Calculated properties

When hexagonal Se$_2$TaTe$_2$W (P$\bar{6}$m2) is calculated with rVV10, the K$_0$ is 39 GPa.
When monoclinic intermetallic BaSr$_2$Cu$_6$Al$_3$ (C2/m) is calculated with DFT-PBEsol, the K$_0$ is 57 GPa.
We ran PET-OMat-S (machine-learned potential) on hexagonal intermetallic SrPdZn$_4$ (P$\bar{6}$m2) and found that its K$_0$ is 65 GPa.
When monoclinic intermetallic Ti$_2$NbV$_2$Fe (C2/m) is calculated with PET-OMat-S (machine-learned potential), the K$_0$ is 159 GPa.
We ran PET-OMat-S (machine-learned potential) on rhombohedral RbAlSe$_2$ (rubidium aluminum selenide) (R$\bar{3}$m) and found that its K$_0$ is 41 GPa.
When rhombohedral Bi$_2$Te$_3$ (bismuth telluride) (R$\bar{3}$c) is calculated with DFT-PBEsol, the K$_0$ is 41 GPa. In the lab, Bi2Te3 (R-3m) shows a bulk modulus of 28.1 GPa (powder, equation-of-state fit below 3.2 GPa).
When Ba2Y2O5 (C2/m) is calculated with DFT-PBEsol, the K$_0$ is 108 GPa.
We ran MACE-MPA-0 (machine-learned potential) on tetragonal IrRuGe$_4$ (iridium ruthenium germanide) (P4/mmm) and found that its K$_0$ is 139 GPa.